compound	space group	system	method	cell volume per atom [Å^3/atom]	experiment
BaGa2O4	P6322, #182	-	SevenNet-0 (machine-learned potential)	17	-
Y2ZnIn	P4/mmm, #123	+1.2% uniaxial strain along [001]	GGA-PBEsol	24	-
cubic KTaO3	-	-2.4% uniaxial strain along [001]	r²SCAN	12	unstrained KTaO3 (Pm-3m): volume = 12.69 Å³/atom (298 K, diffraction)
PdSe2	Pbca, #61	-	optB86b-vdW	20	volume = 21.20 Å³/atom (diffraction)